First-principles data

PET-MAD-S 1.6 (machine-learned potential) predicts that scheelite-type ZrGeO4 (+1.2% biaxial strain parallel to (110)) has a volume of 10.6 Å³ per atom. In the lab, unstrained ZrGeO4 (I41/a) shows a volume of 10.41 Å³/atom (diffraction).
DFT-PBE predicts that monoclinic NiP2 has a volume of 14.9 Å³ per atom. In experiments on NiP2 (C2/c), the volume is 14.50 Å³/atom (diffraction).
DFT-PBEsol gives TaP (P-6m2) a volume of 15.5 Å³ per atom.
DFT (LDA) predicts that TaNbAl6 (C2/m) has a volume of 15.2 Å³ per atom.
GFN1-xTB (tight binding) predicts that SiC (P3m1) (+3% uniaxial strain along [0001]) has a volume of 11.5 Å³ per atom. Experiment gives unstrained SiC (R3m) a volume of 10.33 Å³/atom (diffraction).
rigid-ion Morse (force field) predicts that MgZnO2 (Cm) (under uniaxial strain of +2.4% in the [010] direction) has a volume of 11.9 Å³ per atom.
DFT-r2SCAN gives MgGaAlSe4 (I-4) (at 4 GPa) a volume of 23.5 Å³ per atom.
PET-OMAD-S (machine-learned potential) gives Li2Ga5 (P4/mbm) a volume of 16.1 Å³ per atom.